Hg3SnS4 in Pm-3m | r2SCAN meta-GGA | calculated energy gap 0.00 eV
orthorhombic UCdO4 in Cmmm, +2.4% strain along [001], no Poisson relaxation | HSE06 hybrid DFT | calculated energy gap 3.83 eV
monoclinic Sr2SnS3 in C2/c | GW (G₀W₀@HSE06) | calculated energy gap 3.02 eV
Zn3SnHg2S6 in P1, -2.4% uniaxial strain along [100] | HSE06 hybrid DFT | calculated energy gap 1.23 eV
tetragonal Ni12AlBi3 in P4/mmm | DFT (PBEsol) | calculated energy gap 0.00 eV
tetragonal ZrTiO4 (zirconium titanate) in P-421m, [001] axis strained uniaxially by +2% | RS-DDH | calculated energy gap 3.83 eV; vs measured: unstrained ZrTiO4 (alloy, Pbcn): band gap = 3.65 eV (diffuse reflectance at room temperature)
tetragonal Mn4Si7 in P-4c2 | HISS | calculated energy gap 1.53 eV; vs measured: band gap = 0.6 eV (from intrinsic conduction above 500 C, compositions MnSi1.73 to MnSi1.75)
hexagonal lanthana in P-3m1, +2% strain along [11-20], no Poisson relaxation | DFT (PBEsol) | calculated energy gap 3.70 eV; vs measured: unstrained La2O3 (P-3m1): band gap = 5.5 eV (optical edge)
monoclinic C6Cl2N4S2 in P21/c, at 6 gigapascals | MGGAC | calculated energy gap 0.89 eV
SnGeSi in P-3m1 | HISS | calculated energy gap 0.00 eV
monoclinic SnV2S6 in C2/m, AFM stacking of FM (010) layers | DFT-LDA | calculated energy gap 0.00 eV
rhombohedral Cu4Co3IrTe8 in R-3m | HSE06 hybrid DFT (remark: doubtful) | calculated energy gap 0.30 eV
tetragonal MgRh5P in P4/mmm, with the lattice vectors of MgPt5P | MS-B86bl | calculated energy gap 0.00 eV
tetragonal MgNi4Zn3 in P4/mmm | HSE06 hybrid DFT | calculated energy gap 0.00 eV
orthorhombic Ti2Sn3 in Fdd2 | r2SCAN meta-GGA | calculated energy gap 0.00 eV
tetragonal TaNb2Mo3 in I4/mmm | HSE06 hybrid DFT | calculated energy gap 0.00 eV
rhombohedral Ge2S3H2 in R-3 | evGW@r2SCAN | calculated energy gap 5.19 eV
rhombohedral K5AuBi2 in R-3m | TASK | calculated energy gap 1.91 eV
triclinic ZnHgGe2P3As in P1 | r2SCAN meta-GGA | calculated energy gap 0.88 eV
monoclinic InAl2As3 in Cm, Imm2 atomic arrangement | r2SCAN meta-GGA | calculated energy gap 1.63 eV
orthorhombic Ag5Pd5Sn2 in Pmm2, Pmm2 chemical order, 17% hetero-pairs | WC | calculated energy gap 0.00 eV
C54 titanium disilicide in Fddd, +1.5% shear, axes [100] and [001] | BLYP | calculated energy gap 0.00 eV; vs measured: unstrained TiSi2 (face-centred orthorhombic, Fddd): band gap = 0 eV (a metal, no gap)
3R-tungsten disulphide in R3m, +3% shear, axes [1-100] and [11-20] | DFT-LDA | calculated energy gap 1.06 eV; vs measured: unstrained WS2 (3R, R3m): optical gap = 2.07 eV
monoclinic LuTaSe4 in P2/c | HSE06 hybrid DFT | calculated energy gap 1.16 eV
rhombohedral MgCo2BiO6 in R3 | PBEsol+DMFT | calculated energy gap 0.00 eV
RbFeO6I in P312, at 5 GPa | M08-SO | calculated energy gap 6.24 eV
monoclinic In3AlN3As in Pm, +2.4% (100) biaxial strain, out-of-plane dimension fixed | DFT (PBEsol) | calculated energy gap 0.00 eV
trigonal In2Al4As5Sb in P3m1 | B3PW91 | calculated energy gap 1.45 eV
chalcopyrite zinc silicon phosphide | HSE06 hybrid DFT | calculated energy gap 2.01 eV; vs measured: band gap = 2.08 eV (300 K, pseudodirect, reflectance spectra)
MgCd2Y3Au2Ag in Amm2, Amm2 order with 67% unlike pairs | HISS | calculated energy gap 0.00 eV
SrAl2ZrO6 in R32, on the lattice of BaAl2ZrO6 | GW (G₀W₀@r2SCAN) | calculated energy gap 5.31 eV
monoclinic Hf2ZrTiSe8 in C2/m | vdW-DF-cx | calculated energy gap 0.00 eV